First-principles data

Boltzmann equation in PET-OMat, on a structure that the potential relaxed and DFT didn't predicts that MgO (space group Fm-3m) (temperature: 300) has a relative coherence contribution to the lattice thermal conductivity at 300 K (BTE, machine-learned potential) of 1.00 %, a relative weight of the four-phonon channel in the scattering of phonons that carry heat, from MLIP-based Boltzmann transport at 300 K of 12.0 %, a mean free path above which phonons carry half of the heat at 300 K (Boltzmann transport, machine-learned potential) of 34.3 nm, an a-axis lattice thermal conductivity at 300 K (BTE, machine-learned potential) of 44.90 W/m·K, a κph,b (300 K, MLIP + BTE) of 44.90 W/m·K and a lattice thermal conductivity along the c axis at 300 K (BTE, MLIP) of 44.90 W/m·K. In experiments on MgO (Fm-3m), the thermal conductivity is 52 W/(m K) (300 K, handbook value) and the thermal conductivity is 60 W/(m K) (295 K).

HSE06 gives Ac2Ge2O7 (space group P-1) a calculated direct gap Eg^dir of 5.22 eV and a calculated band gap with SOC of 5.11 eV.